Calculated properties

## C3Nb2Ta4 [P3m1, trigonal], phosphorus-for-carbon substitution (P_C) (site 1 of 3), 1 out of 12
r2SCAN meta-GGA results
DOS near E_F (about ±0.4 eV): 0.333 states/eV per atom

## PtTaTe5 [Cmcm, orthorhombic], neutral tellurium-on-platinum antisite defect (Te_Pt), 42 atoms/cell
HSE06+D3(BJ) results
remark: doubtful
DOS near E_F (about ±0.4 eV): 0.264 states/eV per atom

## BrLa5Sb3 [P63/mcm, hexagonal]
DFT (PBEsol) results
DOS near E_F (about ±0.4 eV): 0.757 states/eV per atom

## L12 Pd3V, molybdenum-for-vanadium substitution (Mo_V), x_Mo = 25%
r2SCAN meta-GGA results
remark: doubtful: the average over energy may be far from the value at the Fermi level itself, and can even change the other way
DOS near E_F (about ±0.4 eV): 0.827 states/eV per atom
spin polarization near E_F: 69.51 %

## In5Rh2Zn [P42/m, tetragonal]
vdW-DF2 results
DOS near E_F (about ±0.4 eV): 0.344 states/eV per atom

## Cu11LaNi [P-1, triclinic], neutral copper vacancy (V_Cu) (next to 9 Cu, 2 La and 1 Ni), 26 atoms/cell
HSE03 results
DOS near E_F (about ±0.4 eV): 0.303 states/eV per atom

## Pd2Pt5Sc [C2/m, monoclinic], gold-for-platinum substitution (Au_Pt) (next to 8 Pt and 4 Sc), 1 out of 20
r2SCAN meta-GGA results
DOS near E_F (about ±0.4 eV): 0.884 states/eV per atom

## C15 Cr2Ti
DFT-LDA results
DOS near E_F (about ±0.4 eV): 0.706 states/eV per atom

## CuAl2-type iron hemiboride, oxygen-for-boron substitution (O_B), x_O = 25%
DFT (PBEsol) results
DOS near E_F (about ±0.4 eV): 0.796 states/eV per atom
spin polarization near E_F: -34.26 %
total spin moment per cell: 16.63 Bohr magnetons
largest local spin magnetic moment μ_spin: 2.104 Bohr magnetons

## Ca2Pd9Zr [P4/mmm, tetragonal], neutral palladium interstitial (Pd_i), 24 atoms/cell
HSE06 hybrid DFT results
DOS near E_F (about ±0.4 eV): 0.366 states/eV per atom

## hexagonal tantalum disilicide, gold-for-tantalum substitution (Au_Ta), x_Au = 11.1%
rev-vdW-DF2 results
DOS near E_F (about ±0.4 eV): 0.308 states/eV per atom

## Ga3RuY [Pm-3m, cubic], germanium-for-gallium substitution (Ge_Ga) (14-fold site), 1 out of 18
r2SCAN meta-GGA results
DOS near E_F (about ±0.4 eV): 0.376 states/eV per atom

## GaGeMn [P4/nmm, tetragonal]
BEEF-vdW results
DOS near E_F (about ±0.4 eV): 0.547 states/eV per atom
spin polarization near E_F: 8.23 %
largest local spin magnetic moment μ_spin: 2.428 Bohr magnetons
measured: ordered moment 1.66 μB (Cu2Sb type, for Mn, M(I) site)

## Pt5Rh6Ta [Cmmm, orthorhombic], neutral tantalum-on-platinum antisite defect (Ta_Pt) (site 2 of 3), 36 atoms/cell
r2SCAN+SOC results
DOS near E_F (about ±0.4 eV): 0.979 states/eV per atom

## Pt3Ge2 [Cmcm], Zr substituting for Pt (10-fold site), 1 in 18
HISS results
DOS near E_F (about ±0.4 eV): 0.276 states/eV per atom

## AgAu2Pd5 [Pbam, orthorhombic]
DFT (PBEsol) results
DOS near E_F (about ±0.4 eV): 1.126 states/eV per atom

## Co5Fe2Ni3 [P3m1, trigonal], platinum-for-cobalt substitution (Pt_Co) (site 5 of 5), x_Pt = 20%
r2SCAN meta-GGA results
DOS near E_F (about ±0.4 eV): 1.024 states/eV per atom
spin polarization near E_F: -72.71 %
total spin moment per cell: 15.06 Bohr magnetons
largest local spin magnetic moment μ_spin: 2.793 Bohr magnetons

## Ge2Mn [I4/mcm, tetragonal]
vdW-DF2 results
DOS near E_F (about ±0.4 eV): 0.733 states/eV per atom
spin polarization near E_F: 17.15 %
largest local spin magnetic moment μ_spin: 1.292 Bohr magnetons

## Ca3Ni7Zn2 [C2/m, monoclinic], copper-for-zinc substitution (Cu_Zn), 1 out of 6
HSE06 hybrid DFT results
DOS near E_F (about ±0.4 eV): 0.419 states/eV per atom

## N4Nb3Zr [P-6m2, hexagonal], neutral zirconium-on-niobium antisite defect (Zr_Nb) (site 1 of 2), 32 atoms/cell
r2SCAN+SOC results
DOS near E_F (about ±0.4 eV): 0.261 states/eV per atom

## Pd7Pt4Rh [P-3m1, trigonal], gold-for-platinum substitution (Au_Pt) (site 2 of 2), x_Au = 25%
optB88-vdW results
DOS near E_F (about ±0.4 eV): 1.537 states/eV per atom

## SrPdAg4 [P-6m2], Li substituting for Pd, 1 in 6
HSE06 hybrid DFT results
DOS near E_F (about ±0.4 eV): 0.282 states/eV per atom

## Ta2NbFe8Ga [P3m1], neutral Fe vacancy (site 3 of 4), 36-atom cell
r2SCAN meta-GGA results
remark: doubtful: the cells may be in different spin or electronic states, so their differences needn't come from the stated change
DOS near E_F (about ±0.4 eV): 0.863 states/eV per atom
spin polarization near E_F: -2.08 %
total spin moment per cell: 9.931 Bohr magnetons
largest local spin magnetic moment μ_spin: 2.532 Bohr magnetons

## AgGe4La2Pd3 [C222, orthorhombic], silicon-for-germanium substitution (Si_Ge) (site 1 of 3), 1 out of 12
DFT (PBEsol) results
DOS near E_F (about ±0.4 eV): 0.483 states/eV per atom

## BiPt2Te3 [P-3m1, trigonal]
r2SCAN+D3(BJ)+SOC results
DOS near E_F (about ±0.4 eV): 0.360 states/eV per atom

## GeSi2Sn [R-3m, rhombohedral], antimony-for-silicon substitution (Sb_Si) (next to 3 Ge and 1 Sn), 1 out of 16
HSE06 hybrid DFT results
DOS near E_F (about ±0.4 eV): 0.149 states/eV per atom

## GaTi2 [I4/mmm, tetragonal], silicon-for-gallium substitution (Si_Ga), 1 out of 9
HSE06 hybrid DFT results
DOS near E_F (about ±0.4 eV): 0.456 states/eV per atom

## NiAs-type TiSe [P63/mmc], Bi substituting for Ti, 1 in 18
DFT-LDA results
DOS near E_F (about ±0.4 eV): 0.785 states/eV per atom

## FeMn3Ni5Pd [Pmm2, orthorhombic]
DFT (PBEsol) results
DOS near E_F (about ±0.4 eV): 1.153 states/eV per atom
spin polarization near E_F: 5.36 %
G_H: 66.06 GPa
aggregate Young's modulus Y (VRH): 173.9 GPa
maximum phonon frequency at Γ (simulation cell): 291.1 1/cm
largest local spin magnetic moment μ_spin: 3.278 Bohr magnetons

## TiCoGe [P31m], Mg substituting for Co, 1 in 9
DFT (PBEsol) results
DOS near E_F (about ±0.4 eV): 0.700 states/eV per atom
spin polarization near E_F: 0.52 %
total spin moment per cell: 3.468 Bohr magnetons
largest local spin magnetic moment μ_spin: 0.554 Bohr magnetons

## As2La6S [C2/m, monoclinic]
AM05 results
DOS near E_F (about ±0.4 eV): 1.079 states/eV per atom

## L21 AlCo2Nb
optB88-vdW results
DOS near E_F (about ±0.4 eV): 0.509 states/eV per atom
largest local spin magnetic moment μ_spin: 1.001 Bohr magnetons
measured: ordered moment 0.67 μB (for Co)